At the DFT-LDA level, Nb₂O₅ (Pmm2, orthorhombic) (+1% (010) biaxial strain) shows a me* of 0.56 mₑ. When unstrained Nb2O5 (phase not stated) is measured, the electron mass is 3 m_e (density-of-states).
According to DFT (PBEsol), Zn5SSe2Te2 (Imm2) (-1.6% uniaxial strain along [100]) has a me* of 0.10 mₑ.
According to DFT (PBEsol), Sc2InGaS6 (Cm) (remark: doubtful) has a me* of 0.86 mₑ.
At the DFT (PBE) level, Sc₂InGaSe₆ (R3, rhombohedral) (+2% biaxial strain in (0001), no Poisson relaxation) (remark: doubtful: the gap is so narrow that the bands may be inverted) shows a me* of 0.43 mₑ.
According to rev-vdW-DF2, LuZn₃PAs₂ (P6̄m2, hexagonal) (+1% uniaxial strain parallel to [0001]) has a me* of 0.07 mₑ.
According to PW91+U, an ultrathin sheet of Cu₂WS₄ (uniaxial strain εyy = +4%, y in-plane and ⊥ shortest lattice vector) (remark: doubtful) has a me* of 1.23 mₑ.
At the GLLB-SC level, zinc-blende GeC (F-43m) shows a me* of 0.33 mₑ.
At the DFT-LDA level, Na₂PdC₂ (P3̄m1, trigonal) shows a me* of 0.20 mₑ.
According to DFT (PBE), Cu₂GaAlS₄ (I4̄, tetragonal) has a me* of 0.17 mₑ.
According to DFT (PBE), Cs2Al2SO3 (R-3m) (+0.75% biaxial strain in the (0001) plane) has a me* of 0.34 mₑ.
According to PBE+D3, Cd₆Te₅Se (P31m, trigonal) (+2.4% (0001) biaxial strain) has a me* of 0.05 mₑ.
At the DFT (PBEsol) level, Sc₅InAlN₇ (Cm, monoclinic) (remark: doubtful) shows a me* of 0.41 mₑ.
According to DFT-LDA, MoWSSe3 (P3m1) (+3% uniaxial strain along [0001]) (remark: doubtful) has a me* of 0.60 mₑ.
According to DFT (PBE), HfTiSi₂N₄O₂ (P1, triclinic) has a me* of 1.86 mₑ.
According to r2SCAN meta-GGA, BaSnS₃ (P6₃/mmc, hexagonal) has a me* of 0.68 mₑ.
According to rev-vdW-DF2, PbSnBr2I2 (Pm) has a me* of 0.41 mₑ.
At the r2SCAN meta-GGA level, AuLiTe₄ (P2/c, monoclinic) shows a me* of 0.22 mₑ.
At the r2SCAN+D3(BJ) level, HfPtS₂Se₂ (P3m1, trigonal) (+1% uniaxial strain parallel to [11̄00]) (remark: doubtful: the result may have an error that comes from the set-up or the analysis) shows a me* of 0.55 mₑ.
According to DFT (PBEsol), AlGe₂TaO₆ (Fm3̄m, cubic) (P = 2.5 GPa) has a me* of 0.27 mₑ.
At the DFT (PBEsol) level, Mg₃Cd₅O₈ (Pm, monoclinic) shows a me* of 0.13 mₑ.
At the DFT-LDA level, defect chalcopyrite CdGa₂Se₄ (+3% (001) biaxial strain) shows a me* of 0.12 mₑ. In the lab, unstrained CdGa2Se4 (I-4) shows an electron mass of 0.14 m_e (single crystal, 13 K, analysis of measured exciton spectra).
At the DFT (PBEsol) level, Ge₂HfN₄ (Pm, monoclinic) (+1.5% (010) biaxial strain) shows a me* of 0.28 mₑ.
At the PBE+D3(BJ) level, Sn₄S₇Se (Cm, monoclinic) (-1% uniaxial strain parallel to [001]) shows a me* of 0.37 mₑ.
According to WC, SnWO₅ (Pmc2₁, orthorhombic) has a me* of 1.20 mₑ.